Computed values

Within PBE+D3(BJ), copper(I) bromide-IV (remark: doubtful) is found to have a lattice constant c of 5.741 Å.
Ag5InSnSb (Pmm2) (-1.5% biaxial strain in the (001) plane) was studied in DFT (PBEsol), where its lattice constant c equals 5.315 Å, its density equals 9.631 g/cm³, its mean distance to the nearest neighbour equals 2.930 Å, its shortest distance from Sn to its first shell of neighbours equals 2.955 Å and its strain normal to the (001) plane equals 2.623 %.
Li2MgPb (P63/mmc) (biaxially strained by +2.4% in the (10-10) plane) was studied in DFT (PBEsol), where its lattice constant c equals 8.850 Å, its density equals 4.434 g/cm³, its mean distance to the nearest neighbour equals 2.870 Å, its shortest distance from Pb to its first shell of neighbours equals 2.811 Å, its longest distance from Pb to its first shell of neighbours equals 3.241 Å and its strain normal to the (10-10) plane equals -0.841 %.
Within DFT (PBEsol), ordered SrHf0.5Ti0.5O3 (P4/mmm) (-1% axial strain in the [100] direction) is found to have a lattice constant c of 4.025 Å, a density of 6.495 g/cm³, a mean distance to the nearest neighbour of 2.129 Å, a shortest distance from Ti to its first shell of neighbours of 1.935 Å, a longest distance from Ti to its first shell of neighbours of 2.013 Å and a mean transverse strain of 0.262 %.
Within DFT (PBEsol), MnNiP (P-62m) (+0.8% biaxial strain in the (10-10) plane) is found to have a lattice constant c of 3.428 Å, a density of 7.250 g/cm³, a mean distance to the nearest neighbour of 2.232 Å, a shortest distance from Ni to its first shell of neighbours of 2.176 Å, a longest distance from Ni to its first shell of neighbours of 2.278 Å and a strain normal to the (10-10) plane of -0.718 %.
Tl5Te3 (I4/mcm) (biaxially strained by +1% in the (100) plane) was studied in DFT (PBEsol), where its lattice constant c equals 12.83 Å, its density equals 9.401 g/cm³, its mean distance to the nearest neighbour equals 3.172 Å, its shortest distance from Tl to its first shell of neighbours equals 3.160 Å, its longest distance from Tl to its first shell of neighbours equals 4.061 Å and its strain normal to the (100) plane equals -0.802 %. As measured, unstrained Tl5Te3 (Cr5B3 type, I4/mcm) has a density of 9.29 g/cm³ (X-ray density, X-ray diffraction). As measured, unstrained Tl5Te3 (I4/mcm) has a = 8.93, c = 12.589 Å (diffraction).
hexagonal boron nitride (-1.6% axial strain in the [11-20] direction) was studied in rev-vdW-DF2, where its lattice constant c equals 6.541 Å, its density equals 2.338 g/cm³, its mean distance to the nearest neighbour equals 1.436 Å, its shortest distance from N to its first shell of neighbours equals 1.436 Å, its longest distance from N to its first shell of neighbours equals 1.448 Å and its mean transverse strain equals 0.134 %. In the lab, unstrained BN (hexagonal, P63/mmc) shows a density of 2.27 g/cm³ (ceramic, sintered). In the lab, unstrained BN (hexagonal, graphite-like, P63/mmc) shows a = 2.504, c = 6.674 Å.
As4NI (P3m1) was studied in rev-vdW-DF2 (remark: doubtful), where its lattice constant c equals 23.83 Å.